C6H18B3Cl6N3Pb3 (R3c)
functional: rVV10
average volume per atom: 14.0 Å^3/atom

NTe (Cmcm), started as Cmcm
functional: LDA (VWN)
density of states within about 0.4 eV of the Fermi energy: 0.228 states/eV per atom

GaAlP2Te4Se4 (P1)
functional: HSE06 hybrid DFT
lattice parameter a: 6.555 angstrom
lattice constant b: 6.578 angstrom
cell parameter along the c axis: 8.648 angstrom
ρ: 4.417 g/cm³
mean nearest-neighbour (NN) spacing: 2.336 angstrom
shortest bond length from Se to its first coordination sphere: 2.214 angstrom

C6H4BrNO (P21/c)
functional: HSE06+D3
lattice parameter a: 15.06 angstrom
lattice constant b: 6.241 angstrom
cell parameter along the c axis: 6.934 angstrom
ρ: 1.909 g/cm³
mean nearest-neighbour (NN) spacing: 1.212 angstrom
lattice angle β of the conventional cell: 96.91 deg
measured: a = 15.06 Å (290 K, X-ray diffraction, on the paper's own axes)

Ta7CaO9 (P4/mmm)
functional: MACE-MPA-0 (machine-learned potential)
elastic stiffness c44: 56.05 GPa
isotropic Poisson ratio (VRH): 0.338
longitudinal sound speed in the polycrystalline material: 5.169 km s⁻¹
transverse wave speed c_T in a polycrystalline solid: 2.556 km s⁻¹
θ_D from the mean sound velocity: 364.6 K

Au3Ta (P-6m2)
functional: GGA-PBEsol
average volume per atom: 17.1 Å^3/atom

PbBiTe3 (P21/m)
functional: r²SCAN+rVV10
ρ: 7.702 g/cm³
mean nearest-neighbour (NN) spacing: 3.111 angstrom
lattice parameter a: 7.730 angstrom
lattice constant b: 4.460 angstrom
cell parameter along the c axis: 10.59 angstrom
lattice angle β of the conventional cell: 109.3 deg

Pd6PtCoSi8 (Pm)
functional: MACE-MPA-0 (machine-learned potential)
remark: without LO-TO splitting
ω_max(Γ): 352 cm-1

C4H5N3O2 (P1)
functional: HSE06+D3(BJ)
average volume per atom: 9.7 Å^3/atom
measured: volume = 9.69 Å³/atom (105 K, diffraction)

wurtzstannite copper zinc germanium sulfide
functional: CAM-B3LYP
calculated direct band gap: 4.739 eV
measured: smallest direct gap = 2.38 eV (300 K, electrolyte electroreflectance)

laitakarite (Bi4Se3) (R-3m), +1.2% uniaxial strain along [0001]
functional: PET-OMat-S+D3(BJ) (machine-learned potential)
strain energy: 0.355 meV per atom
applied uniaxial stress (σ > 0 for tension): 0.319 GPa

Sn8S3Se4Te (P4/mmm)
functional: PET-OMat-S (machine-learned potential)
formation energy per atom: -0.39 eV atom⁻¹

FeTeCl7 (P1)
functional: DFT-LDA
remark: doubtful
hole effective mass (harmonic mean over directions): 4.168 m₀

MnSn2Se3S3 (Cm), +1.5% biaxial strain parallel to (001), zero out-of-plane strain
functional: DFT-LDA
total magnetic moment per atom: 0.33 μB/atom

C5H14ClN3 (P21/c)
functional: DSH
calculated band-gap energy: 8.35 eV

Ga2In5PSb6 (R3m), biaxial ε_∥ = -1%, (0001) plane
functional: HSE06 hybrid DFT
calculated band-gap energy: 0.00 eV